formula & space group & experiment & functional & remark & result \\
\hline
α-SnS & - & shear modulus 23.1 GPa (at room temperature, from the speeds of sound, on a sintered polycrystal), Young's modulus 39.6 GPa (ultrasonic pulse echo), Poisson's ratio 0.251 (polycrystal, 97% dense, ultrasonic longitudinal and transverse speeds), longitudinal speed of sound 3715 m/s (ultrasonic pulse echo), transverse speed of sound 1701 m/s (ultrasonic pulse echo) & rev-vdW-DF2 & - & Hill-averaged shear modulus G$_{H}$ 20.74 GPa; Young's modulus (Voigt–Reuss–Hill average) 51.27 GPa; Poisson's ratio ν$_{H}$ in the Hill approximation 0.236; longitudinal sound velocity v$_{l}$ (polycrystalline) 3.437 km/s; polycrystalline shear wave velocity 2.021 km/s \\
CdSnPBi & R3m, No. 160 & - & PBE+D3(BJ) & - & Hill-averaged shear modulus G$_{H}$ 11.52 GPa; Young's modulus (Voigt–Reuss–Hill average) 31.51 GPa; single-crystal elastic constant C11 77.06 GPa; single-crystal elastic constant C12 36.67 GPa; single-crystal elastic constant C13 17.66 GPa; single-crystal elastic constant C33 65.22 GPa \\
strontium titanium manganese oxide Sr$_{2}$TiMnO$_{6}$ & P4/mmm, No. 123 & - & CHGNet 0.3.0 (machine-learned potential) & not the ground state & Hill-averaged shear modulus G$_{H}$ 73.04 GPa; Young's modulus (Voigt–Reuss–Hill average) 185.6 GPa; single-crystal elastic constant C11 213.4 GPa; single-crystal elastic constant C12 95.10 GPa; single-crystal elastic constant C13 88.55 GPa; single-crystal elastic constant C33 244.9 GPa \\
Ge$_{3}$Si & P$\bar{4}$m2, No. 115 & - & GFN1-xTB (tight binding) & - & Hill-averaged shear modulus G$_{H}$ 36.12 GPa; Young's modulus (Voigt–Reuss–Hill average) 92.94 GPa; single-crystal elastic constant C11 125.3 GPa; single-crystal elastic constant C12 38.51 GPa; single-crystal elastic constant C13 54.43 GPa; single-crystal elastic constant C33 108.1 GPa \\
intermetallic PtCu$_{2}$Al & R$\bar{3}$m, No. 166 & - & PET-OMat-S (machine-learned potential) & - & Hill-averaged shear modulus G$_{H}$ 40.20 GPa; Young's modulus (Voigt–Reuss–Hill average) 111.4 GPa; single-crystal elastic constant C11 251.6 GPa; single-crystal elastic constant C12 129.3 GPa; single-crystal elastic constant C13 103.9 GPa; single-crystal elastic constant C33 279.9 GPa \\
GaBP$_{2}$ & P$\bar{6}$m2, No. 187 & - & rVV10 & - & Hill-averaged shear modulus G$_{H}$ 23.82 GPa; Young's modulus (Voigt–Reuss–Hill average) 61.59 GPa; single-crystal elastic constant C11 228.6 GPa; single-crystal elastic constant C12 113.9 GPa; single-crystal elastic constant C13 1.54 GPa \\
intermetallic CoPtNi$_{6}$ & Fm$\bar{3}$m, No. 225 & - & PET-OMat-S (machine-learned potential) & - & Hill-averaged shear modulus G$_{H}$ 95.01 GPa; Young's modulus (Voigt–Reuss–Hill average) 245.8 GPa; single-crystal elastic constant C11 278.9 GPa; single-crystal elastic constant C12 158.4 GPa; single-crystal elastic constant C44 128.9 GPa; Poisson's ratio ν$_{H}$ in the Hill approximation 0.294 \\
hafnium tantalum carbide HfTaC$_{2}$ & P4/mmm, No. 123 & HfTaC2 (alloy, Fm-3m): Young's modulus 523.8 GPa & PET-OMAD-S (machine-learned potential) & - & Hill-averaged shear modulus G$_{H}$ 168.0 GPa; Young's modulus (Voigt–Reuss–Hill average) 416.8 GPa; single-crystal elastic constant C11 476.6 GPa; single-crystal elastic constant C12 224.4 GPa; single-crystal elastic constant C13 95.38 GPa; single-crystal elastic constant C33 624.5 GPa \\
ZnGa$_{6}$SiN$_{8}$ & P$\bar{4}$2m, No. 111 & - & PET-OMat-S (machine-learned potential) & - & Hill-averaged shear modulus G$_{H}$ 106.1 GPa; Young's modulus (Voigt–Reuss–Hill average) 263.2 GPa; single-crystal elastic constant C11 260.7 GPa; single-crystal elastic constant C12 125.5 GPa; single-crystal elastic constant C13 124.6 GPa; single-crystal elastic constant C33 252.7 GPa \\
hafnium zirconium oxide HfZrO$_{4}$ & I$\bar{4}$m2, No. 119 & - & SevenNet-0+D3(BJ) (machine-learned potential) & - & Hill-averaged shear modulus G$_{H}$ 43.10 GPa; Young's modulus (Voigt–Reuss–Hill average) 119.6 GPa; single-crystal elastic constant C11 327.1 GPa; single-crystal elastic constant C12 97.60 GPa; single-crystal elastic constant C13 137.6 GPa; single-crystal elastic constant C33 213.5 GPa \\
SrBaNb2O6 & P4/mmm & - & MACE-MPA-0 (machine-learned potential) & - & Hill-averaged shear modulus G$_{H}$ 71.79 GPa; Young's modulus (Voigt–Reuss–Hill average) 187.7 GPa; single-crystal elastic constant C11 255.3 GPa; single-crystal elastic constant C12 142.6 GPa; single-crystal elastic constant C13 88.65 GPa; single-crystal elastic constant C33 312.8 GPa \\
zinc-blende BP & - & shear modulus 136 GPa, Young's modulus 362 GPa (polycrystal, nanoindentation), C11 354 GPa (single crystal, picosecond interferometry at room temperature), C12 100 GPa (zincblende, 298 K, Brillouin scattering), C44 160 GPa (293 K), Poisson's ratio 0.19 & PET-OMAD-S (machine-learned potential) & - & Hill-averaged shear modulus G$_{H}$ 133.7 GPa; Young's modulus (Voigt–Reuss–Hill average) 313.4 GPa; single-crystal elastic constant C11 300.2 GPa; single-crystal elastic constant C12 89.27 GPa; single-crystal elastic constant C44 156.6 GPa; Poisson's ratio ν$_{H}$ in the Hill approximation 0.173 \\